B8 barium monoxide by MS0 → V/N 20.5 Å3/atom
CuGaSi2O6 (space group R3), -1% (0001) biaxial strain by BLYP → V/N 9.6 Å3/atom
ordered HfPdSi0.5Ge1.5 (space group Amm2) by HSE06 hybrid DFT → V/N 17.1 Å3/atom
Fe3Co4Ge (space group P4/mmm) by DFT (PBEsol) → V/N 11.1 Å3/atom
Sc5Ag4Sn (space group P4/mmm) by r²SCAN-L → V/N 20.6 Å3/atom
Ti2Nb3Cu5 (space group P4/mmm) by r²SCAN+rVV10 → V/N 14.4 Å3/atom
Bi2WO6 (space group C2/m) by PET-OMat-S+D3(BJ) (machine-learned potential) → V/N 14.1 Å3/atom; vs expt.: volume 14.40 Å³/atom (diffraction)
MnRu2Li (space group Fm-3m) by MACE-MPA-0 (machine-learned potential) (remark: not the ground state) → V/N 12.4 Å3/atom